DFT results

a hexagonal MnCoGe(11-20) slab in P63/mmc, hexagonal (thickness t = 4.0 Å) was studied in DFT (PBEsol), where its specific surface energy equals 1.87 J/m².
A neutral Ta vacancy (site 1 of 3) in HfTa2C3 in P-3m1 (48-atom cell, from the pure elements) was studied in DFT-LDA (remark: doubtful: it includes the strain energy of another functional's geometry), where its E_form equals 6.36 eV.
The (100) surface of HfZrCu in I4mm (4.7 Å film) was studied in DFT (PBEsol), where its specific surface energy equals 2.12 J/m².
Substitutional Cu on the Ni site (6-fold site) in trigonal LaNiZn in P31m, trigonal (on 1 of 9 sublattice sites) was studied in AM05, where its DOS within ~0.4 eV of E_F equals 0.680 states/eV per atom.
Within rev-vdW-DF2, CeNi2B2C in I4/mmm is found to have a DOS within ~0.2 eV of E_F of 0.997 states/eV per atom.
triclinic ScAlGa6O12 in P1, triclinic was studied in r2SCAN meta-GGA, where its hole effective mass (harmonic mean over directions) equals 4.639 m0.
hexagonal-diamond Ge in P63/mmc, hexagonal was studied in r2SCAN meta-GGA, where its volume equals 22.8 Å³/atom. Experiment gives Ge (Fd-3m) a volume of 22.63 Å³/atom (298 K, diffraction).
Within DFT (PBEsol), neutral interstitial N in β-Si3N4 (28-atom simulation cell) is found to have a maximum displacement of a host atom from its unrelaxed position of 0.529 angstrom.